Task: estimate the hybrid DFT (HSE06) result for PdRb2O2 in Immm.
Answer: theoretical energy band gap 2.99 eV

Q: What does hybrid DFT (HSE06) give for CdCN2 in I-42d?
A: The theoretical energy band gap is 3.78 eV.

Task: estimate the r²SCAN+SOC result for Ga2Cd2CaN4 in Cm.
Answer: theoretical energy band gap 0.50 eV

Task: estimate the hybrid DFT (HSE06) result for Mg4KPAs2 in P4/mmm.
Answer: theoretical energy band gap 1.79 eV

Q: What does HSEsol+SOC give for RuLa in Pm-3m (fixed YRu cell)?
A: The theoretical energy band gap is 0.00 eV.

Q: What does DFT (PBEsol) give for Be2CdZn2S5 in R3m (at 8 GPa)?
A: The theoretical energy band gap is 2.07 eV.

Task: estimate the DFT (PBEsol) result for Cu2ZnSiS2Se2 in Fmm2 (-3% biaxial strain in the (001) plane).
Answer: theoretical energy band gap 0.93 eV

Task: estimate the HISS result for SrBa3 in P-6m2.
Answer: theoretical energy band gap 0.00 eV

Q: What does hybrid DFT (HSE06) give for Mo2ZrC in P6_3/mmc?
A: The theoretical energy band gap is 0.00 eV.

Q: What does DFT (PBEsol) give for In2GeBi2 in C2/m?
A: The theoretical energy band gap is 0.00 eV.

Q: What does hybrid DFT (HSE06) give for Ga4AlN2As3 in R3m (-0.5% biaxial strain in the (0001) plane)?
A: The theoretical energy band gap is 0.00 eV.

Q: What does PBEsol+DMFT give for Ga3Fe2 in P-3m1?
A: The theoretical energy band gap is 0.00 eV.

Q: What does SCAN+rVV10 give for CaAl2Ge2O8 in P-3?
A: The theoretical energy band gap is 4.32 eV.

Q: What does hybrid DFT (HSE06) give for Zn2HgBeS4 in R3m (+1.5% [1-100] uniaxial strain, lateral dimensions fixed)?
A: The theoretical energy band gap is 2.00 eV.

Task: estimate the hybrid DFT (HSE06) result for La4N2O3 in C2/m.
Answer: theoretical energy band gap 2.60 eV

Task: estimate the hybrid DFT (HSE06) result for AlAgRb2I6 in Fm-3m.
Answer: theoretical energy band gap 0.80 eV

Q: What does DFT (PBEsol) give for Ti2GaAl3 in R-3m?
A: The theoretical energy band gap is 0.00 eV.

Task: estimate the DFT (PBEsol) result for VTaN2 in P-6.
Answer: theoretical energy band gap 0.00 eV

Task: estimate the hybrid DFT (HSE06) result for BeCdSn2Bi4 in I-4.
Answer: theoretical energy band gap 0.00 eV

Task: estimate the DD-PBE0 result for YBiO2I2 in P4mm (+3% biaxial strain in the (001) plane, other dimensions held).
Answer: theoretical energy band gap 2.69 eV

Q: What does hybrid DFT (HSE06) give for AlRu2Si in Fm-3m (+1% [110] uniaxial strain, lateral dimensions fixed)?
A: The theoretical energy band gap is 0.00 eV.

Task: estimate the HSEsol result for half-Heusler NbRuSb in F-43m (-3.6% biaxial strain in the (001) plane).
Answer: theoretical energy band gap 0.78 eV

Task: estimate the hybrid DFT (HSE06) result for RhTaO4 in I41md.
Answer: theoretical energy band gap 2.74 eV

Task: estimate the r²SCAN+SOC result for TaSb2 in Immm.
Answer: theoretical energy band gap 0.00 eV
Measurements on TaSb2 (C2/m) find a band gap of 0 eV (a metal, no gap).